Computed values

Crystal, Symmetry, System, Theory, Remark, Result, experiment
AlCu₄Ga₃O₈, "P-3m1, No. 164", -, LDA, doubtful, hole effective mass (harmonic mean over directions) 1.667 m₀, -
K2PbIF6, Fm-3m, -, LAK, -, density of states within about 0.2 eV of the Fermi energy 0.904 states/eV per atom, -
cubic Br₃PbRb, "Pm-3m, No. 221", same cell size and shape as CsPbBr₃, r2SCAN, -, electron effective mass 0.23 m₀, -
F₂NaTl, "R-3m, No. 166", -, PBEsol, -, lowest ω_opt(Γ) (< 0 if imaginary) 51.23 cm⁻¹, -
alpha-GeS, -, -, GW (G₀W₀@PBE), -, calculated energy gap 1.4 eV, "band gap 1.74 eV (orthorhombic, 4.2 K)"
CNb₂S, "Pmc2₁, No. 26", under 4.5 GPa, PET-MAD-S 1.6 (machine-learned potential), -, volume 15 Å³/atom, -
S₃Zr, "P2₁/m, No. 11", biaxially strained by -2% in the (001) plane, r2SCAN+D3(BJ), -, cell length a 5.034 Å; b-axis length 3.561 Å; c 9.094 Å; theoretical density 3.848 g/cm³; nearest-neighbor distance averaged over all atoms 2.332 Å; minimum distance from S to its nearest neighbors 2.067 Å, "S3Zr (P21/m): a = 5.111, b = 3.618, c = 8.973 Å (powder XRD at room temperature, on the paper's own axes); unstrained S3Zr (monoclinic, P21/m): density 3.66 g/cm³ (298 K)"
AlCoIrTi, "P4mm, No. 99", -, PBEsol, without LO-TO splitting, highest optical phonon frequency at Γ 417 cm⁻¹, -
layered hexagonal AlN, -, "ε_[0001] = +2.4%, uniaxial", GW (G₀W₀@PBE), -, calculated minimum direct band gap 4.535 eV, "AlN (F-43m): smallest direct gap 5.93 eV (film, spectroscopic ellipsometry)"
TiPdNi2Si8, Cmmm, -, PBEsol, -, theoretical density 4.735 g/cm³; nearest-neighbor distance averaged over all atoms 2.370 Å; cell length a 7.272 Å; b-axis length 13.11 Å; c 3.653 Å; mean distance between the palladium site and the 8 closest atoms 2.589 Å, -
As₃GaIn₂, "I-4m2, No. 119", -, PBEsol, -, "C44 39.31 GPa; Poisson's ratio ν_H in the Hill approximation 0.283; hardness (Vickers, empirical estimate) 4.538 GPa; longitudinal wave speed c_L in a polycrystal 4.245 km s⁻¹; S-wave velocity of the polycrystalline material 2.336 km s⁻¹; θ_D from elastic constants 260.5 K", -
chalcopyrite MgN₂Si, "I-42d, No. 122", -, HSE06@PBE, -, calculated minimum direct band gap 4.996 eV, "MgN2Si (Pna21): smallest direct gap 6.35 eV (film, optical transmittance)"